Bi2O2S (space group I4/mmm), (101) surface, 10.9 Å film
functional: HSE06+D3(BJ)
calculated band gap: 2.45 eV

TiO2(B) (space group C2/m)
functional: HSE06
calculated band gap: 4.22 eV
measured: band gap 3.0 eV (TiO2 (B), n-type)

ordered Si0.5Ge0.25Sn0.25 (space group P3m1), (11-20) surface plane, film thickness: 6.2 Å, termination: H
functional: PBE
calculated band gap: 1.98 eV

BiSbSnTe4 (space group R3m), nanosheet, 1 monolayer
functional: HSE03
calculated band gap: 0.83 eV

N3TiZr2 (space group Immm), (001) surface plane, film 4.7 angstroms in thickness
functional: PBEsol
calculated band gap: 0.00 eV

ordered InP0.25As0.75 (space group Amm2)
functional: LDA
calculated band gap: 0.00 eV

ordered Hf0.5Ti0.5O2 (space group C2)
functional: PBEsol
calculated band gap: 2.46 eV
measured: Hf0.5Ti0.5O2 (orthorhombic, Pbcn): optical gap 3.42 eV (film, annealed, indirect allowed transition, XPS Hf:Ti 0.38:0.62, optical absorption)

ordered Mg0.5Zn0.5F2 (space group Cmmm), (100) surface plane, film 13.4 angstroms in thickness
functional: PBE
calculated band gap: 4.32 eV

W2SSe3 (space group C2/m), sheet, 2 layers
functional: HSE06@PBE
calculated band gap: 1.88 eV

rhombohedral dibismuth triselenide, nanosheet, 1 monolayer
functional: LDA (VWN)
calculated band gap: 0.83 eV
measured: Bi2Se3 (tetradymite-type, 6 quintuple layers, R-3m): optical gap 0.5 eV (few layers, film, 6 layers, optical absorption)

double perovskite caesium silver antimony chloride (space group Fm-3m)
functional: PBE0@PBE
calculated band gap: 3.07 eV

ordered Al0.5Ga0.5As (space group Cm), (010) surface plane, film 4.0 angstroms in thickness
functional: r2SCAN
calculated band gap: 2.20 eV